Compound & Symmetry & Functional & Remark & Ratio of bulk modulus to shear modulus & Speed of sound (longitudinal) [km/s] & S-wave velocity V$_{S}$ [km/s] & v$_{m}$ [km/s] & T$_{Debye}$ [K] & Minimum lattice thermal conductivity [W/(m K)] & experimental value \\
\hline
Tl2SnTe5 & I4/mcm & r²SCAN+rVV10 & - & 1.97 & 2.49 & 1.37 & 1.52 & 141 & 0.28 & Tl2SnTe5 (phase not stated): Debye temperature 160 K \\
HfRh6Ge3P & P-6m2 & r2SCAN meta-GGA & metallic, and in good metals electrons carry most of the heat & 2.75 & 5.49 & 2.72 & 3.05 & 371 & 1.0 & - \\
Ti2Ta2NbB6 & Cmmm & r2SCAN meta-GGA & metallic, and in good metals electrons carry most of the heat & 1.18 & 8.03 & 5.06 & 5.57 & 760 & 2.1 & - \\
Sr5Tl3 & I4/mcm & r2SCAN meta-GGA & metallic, and in good metals electrons carry most of the heat & 2.01 & 2.61 & 1.43 & 1.59 & 139 & 0.26 & - \\
MgRh2Se4 & Fd-3m & r2SCAN meta-GGA & - & 2.80 & 4.64 & 2.28 & 2.56 & 275 & 0.66 & - \\
hexagonal GdPdP & P6$_{3}$/mmc & r2SCAN meta-GGA & metallic, and in good metals electrons carry most of the heat & 2.44 & 4.68 & 2.41 & 2.70 & 300 & 0.74 & - \\
tetragonal Rh$_{4}$Ga$_{3}$Ge & P4/mmm & r2SCAN meta-GGA & metallic, and in good metals electrons carry most of the heat & 3.65 & 5.14 & 2.30 & 2.60 & 323 & 0.95 & - \\
tetragonal SrHfTiIr$_{2}$ & I$\bar{4}$m2 & r2SCAN meta-GGA & metallic, and in good metals electrons carry most of the heat & 4.69 & 3.81 & 1.55 & 1.76 & 188 & 0.50 & - \\
Nb2Ru & P-3m1 & r2SCAN meta-GGA & metallic, and in good metals electrons carry most of the heat & 2.41 & 6.04 & 3.12 & 3.49 & 410 & 1.1 & - \\
tetragonal Ta$_{2}$VRu & P4/mmm & r2SCAN meta-GGA & metallic, and in good metals electrons carry most of the heat & 2.19 & 5.32 & 2.84 & 3.17 & 378 & 0.98 & - \\
tetragonal Sc$_{2}$RhPt$_{3}$Si$_{4}$ & P$\bar{4}$m2 & r2SCAN meta-GGA & metallic, and in good metals electrons carry most of the heat & 3.04 & 5.28 & 2.53 & 2.84 & 336 & 0.91 & - \\
tetragonal Sc$_{2}$Rh$_{5}$BeB$_{2}$ & P4/mbm & r2SCAN meta-GGA & metallic, and in good metals electrons carry most of the heat & 2.13 & 6.34 & 3.41 & 3.81 & 488 & 1.4 & - \\
rhombohedral CsPt$_{2}$Se$_{3}$ & R$\bar{3}$m & r²SCAN+rVV10 & - & 2.01 & 2.68 & 1.47 & 1.64 & 161 & 0.34 & - \\
rhombohedral HfNb(PO$_{4}$)$_{3}$ & R3c & r2SCAN meta-GGA & - & 2.35 & 6.45 & 3.36 & 3.76 & 457 & 1.2 & - \\
orthorhombic KBrO$_{4}$ & Pnma & r2SCAN meta-GGA & - & 2.10 & 3.28 & 1.77 & 1.98 & 232 & 0.59 & - \\
Hf2ZrPt4Sb4 & I-42m & r2SCAN meta-GGA & - & 2.35 & 4.19 & 2.18 & 2.44 & 255 & 0.59 & - \\
hexagonal Sm$_{3}$NiGaS$_{7}$ & P6$_{3}$ & r2SCAN meta-GGA & - & 1.88 & 4.62 & 2.58 & 2.87 & 309 & 0.71 & - \\
monoclinic CaScFe$_{2}$Si$_{2}$C & Cm & r2SCAN meta-GGA & metallic, and in good metals electrons carry most of the heat & 1.30 & 6.76 & 4.17 & 4.60 & 557 & 1.4 & - \\
tetragonal La$_{2}$CrNi$_{3}$As$_{4}$ & P$\bar{4}$m2 & r2SCAN meta-GGA & metallic, and in good metals electrons carry most of the heat & 2.09 & 4.89 & 2.64 & 2.95 & 337 & 0.83 & - \\
tetragonal MgCrSe$_{2}$ & P4/mmm & r2SCAN meta-GGA & metallic, and in good metals electrons carry most of the heat & 1.59 & 5.24 & 3.07 & 3.40 & 375 & 0.87 & - \\
DyMn4Al8 & I4/mmm & r2SCAN meta-GGA & metallic, and in good metals electrons carry most of the heat & 1.16 & 6.48 & 4.11 & 4.52 & 540 & 1.3 & - \\
orthorhombic Ta$_{3}$VRu$_{2}$ & Cmmm & r2SCAN meta-GGA & metallic, and in good metals electrons carry most of the heat & 2.64 & 5.19 & 2.61 & 2.92 & 349 & 0.93 & - \\
cubic Mg$_{2}$SiO$_{4}$ & Fd$\bar{3}$m & r2SCAN meta-GGA & - & 1.49 & 10.1 & 6.01 & 6.65 & 940 & 2.8 & longitudinal speed of sound 9.79 km/s (ringwoodite, anhydrous), transverse speed of sound 5.78 km/s (ringwoodite), Debye temperature 1019 K (spinel, calorimetric, Debye fit to Cp, 350-700 K, differential scanning calorimetry); Mg2SiO4 (Pnma): mean speed of sound 5.553 km/s (measured elastic constants) \\
cubic ScZrPdPt & F$\bar{4}$3m & r2SCAN meta-GGA & metallic, and in good metals electrons carry most of the heat & 5.06 & 4.23 & 1.67 & 1.90 & 215 & 0.61 & - \\
hexagonal LaNiPt$_{4}$ & P6/mmm & r2SCAN meta-GGA & metallic, and in good metals electrons carry most of the heat & 2.42 & 4.33 & 2.24 & 2.51 & 286 & 0.72 & - \\
CaAsP & C2 & r2SCAN meta-GGA & - & 1.34 & 5.04 & 3.08 & 3.40 & 356 & 0.77 & - \\
YMgRh2 & P4/mmm & r2SCAN meta-GGA & metallic, and in good metals electrons carry most of the heat & 2.32 & 4.96 & 2.59 & 2.90 & 334 & 0.84 & - \\
triclinic C$_{15}$H$_{8}$ClFO$_{2}$ & P$\bar{1}$ & r²SCAN+rVV10 & - & 2.91 & 3.47 & 1.68 & 1.89 & 258 & 0.80 & - \\
monoclinic La$_{6}$AsP$_{5}$ & C2/m & r²SCAN+rVV10 & - & 1.61 & 5.17 & 3.01 & 3.34 & 328 & 0.68 & - \\
hexagonal Ta$_{4}$GeC$_{2}$As & P$\bar{6}$m2 & r2SCAN meta-GGA & metallic, and in good metals electrons carry most of the heat & 1.71 & 5.60 & 3.21 & 3.57 & 439 & 1.1 & - \\
triclinic K$_{4}$Ni$_{3}$O$_{6}$ & P1 & r²SCAN+U & - & 2.25 & 4.43 & 2.34 & 2.62 & 308 & 0.79 & - \\
tetragonal LaIr$_{4}$Ge$_{6}$ & I$\bar{4}$2m & r2SCAN meta-GGA & metallic, and in good metals electrons carry most of the heat & 2.39 & 4.75 & 2.46 & 2.76 & 312 & 0.78 & - \\